Simulation summary

1. LiTiO₂F (C2/m): r2SCAN+rVV10 shear modulus 36 GPa, Young modulus 96 GPa
2. CaIr (I4₁/amd): r2SCAN bulk modulus B0 88 GPa
3. MgBe₃Po₂Te₂ (Pmm2), point defect Hᵢ: r2SCAN+rVV10, against HSE06's band edges trap depth of the deepest defect level, relative to the nearest band edge 0.52 eV, depth of the donor charge transition level from the CBM 1.74 eV, acceptor energy level EA measured from the top of the valence band 0.52 eV, H⁺ interstitial formation energy at the valence band edge 1.42 eV
4. CoNb₈O₉ (Pmmm): r2SCAN highest magnetic moment on any atom 1.97 μ_B, μ_0M_s 0.00 T, magnitude of the spin polarization at the Fermi level 0.00 %, E(lowest non-FM order) − E(FM) -12.4 meV per magnetic atom
5. Zn₂PI (I-42d): HSE06 atomic volume 26.3 Å3/atom
6. KBa₃BiZn₂Ge₃O₁₄ (P2₁): HSE06 calculated band gap 2.88 eV
7. Co₁₂Ni₉Te₄ (Pmm2): r2SCAN ρ 8.54 g/cc, decomposition energy (negative if stable) 46 meV per atom, cohesive energy per atom 4.34 eV per atom, electronic density of states at the Fermi level N(EF) 0.54 per eV per atom
8. KZr₃O₂N₂ (P-3m1): r2SCAN ρ 5.92 g/cc, decomposition energy (negative if stable) 79 meV per atom, cohesive energy per atom 6.45 eV per atom, electronic density of states at the Fermi level N(EF) 0.25 per eV per atom
9. Cs3Ca2Cl7 (I4/mmm): r2SCAN+rVV10 formation energy from the elements -2.63 eV per atom
10. BaRh₂B₂ (Fddd): r2SCAN ρ 7.57 g/cc, decomposition energy (negative if stable) 46 meV per atom, cohesive energy per atom 5.57 eV per atom, electronic density of states at the Fermi level N(EF) 0.24 per eV per atom
11. K₆Li₄Ba₅Mg₅H₃₀ (P1): r2SCAN+U ΔSCF, scaled to measurement estimated E_abs (Ce³⁺, lowest 4f→5d) 3.09 eV
12. Ba2OsO6 (I4/m), no spin: r2SCAN atomic volume 15.6 Å3/atom
13. Nb₈W₇Si₃B₆ (I4/mcm): r2SCAN ρ 11.26 g/cc, decomposition energy (negative if stable) -1 meV per atom, cohesive energy per atom 7.19 eV per atom, electronic density of states at the Fermi level N(EF) 0.35 per eV per atom
14. Au (P63/mmc): r2SCAN+rVV10 ρ 17.51 g/cc, decomposition energy (negative if stable) 108 meV per atom, cohesive energy per atom 3.71 eV per atom, electronic density of states at the Fermi level N(EF) 0.31 per eV per atom [experiment: Au (Fm-3m): density = 19.32 g/cm³ (cast), cohesive energy = 368 kJ/mol (heat of sublimation)]
15. TiNi3-type ThPd₃: r2SCAN formation energy from the elements -0.95 eV per atom [experiment: formation enthalpy = -344.4 kJ/mol (high-temperature direct synthesis calorimetry)]
16. AgNb2Se4 (Cm): r2SCAN shear modulus 19 GPa, Young modulus 50 GPa